DFT results

[r2SCAN] ScAu2 (I4/mmm): heat of formation = -0.87 eV atom⁻¹ [lab value: formation enthalpy = -250.2 kJ/mol, or -0.8644 eV/atom (high-temperature direct synthesis calorimetry)]
[r2SCAN] KGeH2 (#1): density = 2.40 g cm⁻³, decomposition energy (negative if stable) = 13 meV/atom, E_coh = 2.54 eV atom⁻¹
[r2SCAN] tetragonal Rb2KScF6: magnetic moment per atom = 0.00 μB per atom
[HSE06] BaCd2O3 (barium cadmium oxide) (#63): theoretical minimum direct band gap = 2.09 eV, density = 6.66 g cm⁻³, decomposition energy (negative if stable) = 108 meV/atom
[r2SCAN+rVV10] TlTeSe2 (#2) (remark: the crystal is unstable): energy to release solid Se = -0.30 eV per Se atom
[HSE06] CaFeO(AsO4) (#19): magnetic moment per atom = 0.00 μB per atom
[r2SCAN] MgInGaO4 (magnesium indium gallium oxide) (#74): incompressibility = 176 GPa
[r2SCAN] Zr3S (P42/n), (110) surface: workfunction = 3.13 eV
[r2SCAN+U+rVV10] BaV3O8 (P21/m): density = 4.38 g cm⁻³, decomposition energy (negative if stable) = -24 meV/atom
[r2SCAN] C15 ZrZn2 (Fd-3m): magnetic moment per atom = 0.37 μB per atom [lab value: saturation moment per atom = 0.05667 μB (quoted from earlier work)]
[r2SCAN] ScAuSi (P-6m2), (20-23) surface: surface energy = 1.51 J/m²
[DD-r2SCANH with spin-orbit coupling] Sr9Ag2Zn4O14 (strontium silver zinc oxide) (#12): theoretical band gap = 4.52 eV
[r2SCAN] MgZr4O9 (magnesium zirconium oxide) (#12), (100)-oriented surface: surface energy = 1.04 J/m²
[r2SCAN] 2H delafossite copper(I) chromite: maximum local magnetic moment = 2.41 μ_B, magnetisation μ_0M = 0.00 T, energetic preference for ferromagnetism over the lowest-lying alternative ordering = -17 meV per magnetic atom [lab value: CuCrO2 (R-3m): ordered moment = 2.8 μB (single crystal, for Cr, 5 K, neutron diffraction)]
[the RPA on formation and cohesion (on r2SCAN's orbitals)] C6H6O8N4 (#2): atomisation energy per atom within the random phase approximation (RPA) = 4.21 eV atom⁻¹, RPA-calculated E_form = -0.24 eV atom⁻¹
[r2SCAN] AlSiTe3 (R-3): magnetic moment per atom = 0.00 μB per atom
[r2SCAN] BaLaZnRuO6 (#1): density = 6.99 g cm⁻³, decomposition energy (negative if stable) = 20 meV/atom, E_coh = 5.43 eV atom⁻¹
[r2SCAN+rVV10] KSrP3O9 (#2): density = 3.09 g cm⁻³, decomposition energy (negative if stable) = 13 meV/atom, E_coh = 5.46 eV atom⁻¹
[r2SCAN] SrAlH5 (strontium aluminum hydride) (#57): incompressibility = 45 GPa
[r2SCAN] Nb2OsB2 (niobium osmium boride) (#128): heat of formation = -0.67 eV atom⁻¹
[r2SCAN] Zr3Te2 (zirconium telluride) (#139), (001)-oriented surface: workfunction = 4.17 eV
[LDA] Zr5Al3N (zirconium aluminum nitride) (#193), (0001)-oriented surface: surface energy = 2.09 J/m²
[r2SCAN] Fe2Co3Si (P-3m1): density = 7.85 g cm⁻³, decomposition energy (negative if stable) = 15 meV/atom, E_coh = 5.03 eV atom⁻¹, density of states at the Fermi energy = 0.22 per eV per atom
[r2SCAN] Cu2SiS3 (#14): density = 3.79 g cm⁻³, decomposition energy (negative if stable) = 44 meV/atom, E_coh = 4.07 eV atom⁻¹ [lab value: Cu2SiS3 (wurtzite, P63mc): density = 3.81 g/cm³ (high-temperature modification)]
[r2SCAN+U] MgCoO2 (magnesium cobalt oxide) (#123): cell volume per atom = 9.5 Å³ per atom
[AFQMC on cohesion (against r2SCAN)] Ag2ZnSiTe4 (I-42m): AFQMC correction to E_coh = 0.06 eV atom⁻¹
[r2SCAN] Ta-Zn compound TaZn3 (#221), (110)-oriented surface: workfunction = 4.20 eV
[r2SCAN+rVV10] Dy3GaS6 (dysprosium gallium sulfide) (#36): elastic shear modulus = 35 GPa, Young's modulus E = 90 GPa
[r2SCAN+U] inverse spinel diiron nickel tetraoxide (#91), (110)-oriented surface: surface energy = 1.49 J/m²
[r2SCAN] V-Mn-Os compound V5Mn4Os (#123): density = 8.28 g cm⁻³, decomposition energy (negative if stable) = 15 meV/atom, E_coh = 4.69 eV atom⁻¹, density of states at the Fermi energy = 0.63 per eV per atom
[PBEsol+U+V (U and V by linear response)] ScV2O6 (scandium vanadium oxide) (#8), element: V: largest magnetic moment on any atom calculated with PBEsol+U+V = 0.71 μ_B
[r2SCAN] Ba-Au-Bi compound Ba2AuBi (#225): r2SCAN electronic dielectric constant = 16.85